crystal  symmetry  case  lab value  functional  atomic volume [Å³ per atom]
Ti3Cu4  I4/mmm  -  volume = 13.86 Å³/atom (diffraction)  AM05  13
Cd1 Pb1 Se1 Te1  P-4m2  -  -  PET-OMat-S (machine-learned potential)  39
D019 Ti3In  P63/mmc  -0.5% uniaxial strain along [1-100]  -  SevenNet-l3i5 (machine-learned potential)  18
Cd1 Cu2 S4 Si1  Pmn21  (010)-plane biaxial strain: +0.75%  unstrained Cd1 Cu2 S4 Si1 (Pmn21): volume = 19.24 Å³/atom (diffraction)  DFT-PBEsol  19
ScB12  Fm-3m  at 1.5 GPa  ScB12 (Fm-3m) at ambient pressure: volume = 7.80 Å³/atom (diffraction)  BEEF-vdW  8
C5N4  R3c  +1% biaxial strain in the (11-20) plane  -  HSE06+D3  15
Fe3 Ga1 Mn2 S8  R-3m  -  -  DFT-PBEsol  16
Ge3 La3 Ru2  C2/m  (010)-plane biaxial strain: -1%  -  DFT-PBEsol  22